Formula  Space group  Case  Theory  Volume [Å³/atom]  experiment
Mg2Co2Ga3  C2/m  +2% biaxial strain in the (001) plane  PBEsol  16  -
Pt2AgIn4  R-3m  -  PBEsol  22  -
Cu4AgAl5  P4/mmm, no. 123  +2.4% uniaxial deformation along [110]  r2SCAN  14  -
Ni2AgS4  P2/m, no. 10  pressurized to 3 GPa  PET-OMAD-S (machine-learned potential)  16  -
SrPdMnGe2  I-4m2, no. 119  -  PBEsol  19  -
Pt5CuSi  P4/mmm, no. 123  -  PBEsol  15  -
Sc3Pd2Al4  P-6  -  HISS+SOC  18  -
Co2Pt2Cu3  C2/m  +0.75% biaxial strain in the (001) plane  EAM (force field)  12  -
Ca4N2HCl  R-3m  -  PET-OMAD-S (machine-learned potential)  17  -
ordered W0.5Mo0.5ReTe4  Imm2, no. 44  -  r2SCAN+rVV10  26  -
Co4PtNi  P-6m2, no. 187  -  MS-B86bl  12  -
Sc3Ni2Hg  P4/mmm, no. 123  -  LDA  17  -
CoVO4  Cmmm, no. 65  ε_biax = -1% in the (100) plane  r2SCAN  9  -
cubic KTaO3  -  initial space group P4mm  WC  13  volume = 12.69 Å³/atom (298 K, diffraction)
In4NAsP2  P3m1  -  r2SCAN  24  -
Ba2InBiP  P21/m  at 0.5 GPa  r2SCAN  37  -
UReB3  P63/mmc  +3.6% biaxial strain in the (0001) plane  LDA+SOC  12  unstrained UReB3 (P63/mmc): volume = 11.40 Å³/atom (diffraction)
TlCrF6  R-3, no. 148  -  LDA  12  -
HgZn5S4Te2  R3, no. 146  -  vdW-DF-cx  23  -
Ba2PtNiSe6  Fm-3m  -  r2SCAN  25  -
Cr6InP  Pm-3, no. 200  -  MS1  12  -
4H-NbSe2  P-6m2, no. 187  -  rev-vdW-DF2  22  volume = 21.56 Å³/atom (diffraction)
Sc3Pd2Hg  P4/mmm, no. 123  -  BEEF-vdW  20  -
BaLuP2O8  P-3m1, no. 164  ε_biax = +1% in the (0001) plane  r2SCAN  16  -
ordered MgGe0.5Si0.5O3  Cc, no. 9  +2.4% uniaxial deformation along [001]  PBEsol  11  -
rock-salt LaN  -  pressurized to 9 GPa  LDA  17  LaN (Fm-3m) at ambient pressure: volume = 18.50 Å³/atom (diffraction)
Ca3AsBrCl2  P4/mmm, no. 123  -  revTPSS  28  -
ordered AlAs0.75Sb0.25  R3m, no. 160  -  PET-MAD-S 1.6 (machine-learned potential)  24  -
HfSi2O6  C2  -  MACE-MPA-0 (machine-learned potential)  16  -
ordered In2.5Al0.5N2P  R3, no. 146  -  PBEsol  17  -
MoCl3  Pm-3m, no. 221  -  SevenNet-0 (machine-learned potential)  32  MoCl3 (C2/c): volume = 22.32 Å³/atom (diffraction)
ZrMnPd6  P4/mmm, no. 123  -  OFR2  15  -